First-principles data

| Compound | Space group | Method | Remark | Theoretical band gap [eV] | experiment |
|---|---|---|---|---|---|
| PmTeCl | P4/nmm, #129 | HSE06 | 4f levels left out | 0.99 | - |
| cadmium metatantalate (CdTa2O6) | P-31m, #162 | an optimally tuned hybrid with spin-orbit coupling | - | 5.56 | - |
| MnSO4 | I-42m | r2SCAN+U | - | 4.94 | - |
| Tl2SeO3 | Cmc21 | HSE06 | - | 3.24 | - |
| trirutile CrTa2O6 | P42/mnm, #136 | r2SCAN | - | 0.00 | - |
| VFeRu2 | Fm-3m, #225 | r2SCAN | - | 0.00 | - |
| BiCdO2I | P4mm, #99 | G0W0 with spin-orbit coupling | - | 2.84 | BiCdO2I (alloy, I4/mmm): band gap = 2.52 eV (nanostructure, optical absorption edge) |
| FeRhO3 | R-3, #148 | r2SCAN+U | - | 1.22 | - |
| Cu3In3SiSe8 | P-4 | DD-r2SCANH with spin-orbit coupling | - | 1.35 | - |
| CaMn2As2 | I4/mmm, #139 | r2SCAN | - | 0.30 | - |
| MnPdAu2 | I4/mmm, #139 | PBE | - | 0.00 | - |
| AgIn3Sb2Te2 | Cm | HSE06 | - | 0.15 | - |